Simulation summary

* Ba<sub>2</sub>CuSe<sub>3</sub> (P4/nmm): HSE06 hybrid DFT computed VBM–CBM gap 0.00 eV
* Sr2CuO3 (Immm): HSE06 hybrid DFT computed VBM–CBM gap 3.13 eV; vs expt.: band gap = 1.5 eV (single-chain cuprate)
* HgZnSe<sub>2</sub> (I-42d): HSE06 hybrid DFT computed VBM–CBM gap 0.96 eV
* In3P2 (Cm), no spin: r2SCAN+rVV10 computed VBM–CBM gap 0.00 eV
* Li<sub>6</sub>Al<sub>3</sub>TaF<sub>20</sub> (Cmm2): HSE06 hybrid DFT computed VBM–CBM gap 4.02 eV
* TiGeMoO<sub>6</sub> (Pc): HSE06 hybrid DFT computed VBM–CBM gap 1.38 eV
* Li7O3 (Pmmn): r2SCAN meta-GGA computed VBM–CBM gap 0.00 eV
* SrSi<sub>8</sub> (R-3m): r2SCAN meta-GGA computed VBM–CBM gap 0.00 eV
* BPO<sub>4</sub> (boron orthophosphate) (C222<sub>1</sub>): GW (G₀W₀@r2SCAN) computed VBM–CBM gap 10.73 eV
* AgAlO<sub>3</sub> (Pmma): HSE06 hybrid DFT computed VBM–CBM gap 1.83 eV
* Zn3TeSe2 (I-4m2): HSE06 hybrid DFT computed VBM–CBM gap 2.11 eV
* TlAgF<sub>4</sub> (R-3m): HSEsol computed VBM–CBM gap 1.66 eV
* Cu<sub>2</sub>CrV<sub>3</sub>S<sub>8</sub> (R-3m): r2SCAN+rVV10 computed VBM–CBM gap 0.00 eV
* Cu<sub>5</sub>TeS<sub>4</sub> (P-1): r2SCAN+rVV10 computed VBM–CBM gap 0.00 eV
* Zr<sub>4</sub>Ta<sub>2</sub>Mn<sub>7</sub> (R-3m): r2SCAN meta-GGA computed VBM–CBM gap 0.00 eV
* KSr<sub>2</sub>RuTc<sub>2</sub>O<sub>9</sub> (I4/mmm): HSE06 hybrid DFT computed VBM–CBM gap 1.00 eV
* HgMoS<sub>2</sub> (R3m): HSE06 hybrid DFT computed VBM–CBM gap 0.12 eV
* LiBr (lithium bromide) (F-43m): HSE06 hybrid DFT computed VBM–CBM gap 6.23 eV; vs expt.: LiBr (NaCl structure, Fm-3m): band gap = 7.6 eV
* Pd<sub>12</sub>Ag<sub>6</sub>Hg<sub>14</sub>Cd<sub>15</sub>S<sub>10</sub> (P-4m2): HSE06 hybrid DFT computed VBM–CBM gap 0.00 eV
* LiInTh<sub>2</sub>N<sub>4</sub> (Cmmm): HSE06 hybrid DFT computed VBM–CBM gap 0.77 eV
* NaNbO<sub>3</sub> (sodium metaniobate) (I-42d): DD-r2SCANH with spin-orbit coupling computed VBM–CBM gap 5.08 eV; vs expt.: NaNbO3 (Pbcm): band gap = 3.48 eV
* Mg<sub>2</sub>V<sub>3</sub>S<sub>5</sub> (C2/c): HSE06 hybrid DFT computed VBM–CBM gap 3.17 eV
* LaZrF7 (C2/m): r2SCAN+rVV10 computed VBM–CBM gap 4.87 eV
* CuSc<sub>2</sub>O<sub>4</sub> (P2<sub>1</sub>/c): r2SCAN meta-GGA computed VBM–CBM gap 1.58 eV
* Ca<sub>3</sub>IrO<sub>6</sub> (R-3): HSE06 hybrid DFT computed VBM–CBM gap 2.25 eV
* K<sub>2</sub>Cu<sub>2</sub>TiTe<sub>4</sub> (P4<sub>2</sub>/mcm): HSE06 hybrid DFT computed VBM–CBM gap 1.45 eV
* LiZnP (lithium zinc phosphide) (P6<sub>3</sub>/mmc): r2SCAN meta-GGA computed VBM–CBM gap 1.84 eV; vs expt.: LiZnP (F-43m): band gap = 2.04 eV (direct)
* Zn2Sb2Te5 (R-3m): HSEsol computed VBM–CBM gap 0.84 eV
* Ba4ZrN4 (P-1): HSE06 hybrid DFT computed VBM–CBM gap 1.84 eV
* Mg<sub>2</sub>V<sub>3</sub>O<sub>8</sub> (P6<sub>3</sub>mc): r2SCAN+U computed VBM–CBM gap 0.92 eV
* Ruddlesden–Popper SrTb<sub>2</sub>Fe<sub>2</sub>O<sub>7</sub>: r2SCAN+U+rVV10 (remark: 4f levels left out) computed VBM–CBM gap 2.85 eV
* NaRuO3 (Imma): HSE06 hybrid DFT computed VBM–CBM gap 1.12 eV